Benchmark for SmZn2 (Imma)

Volume: calculated: r2SCAN 20.49 Å³/atom; PBE 20.98 Å³/atom | expt.: 21.01 Å³/atom (diffraction)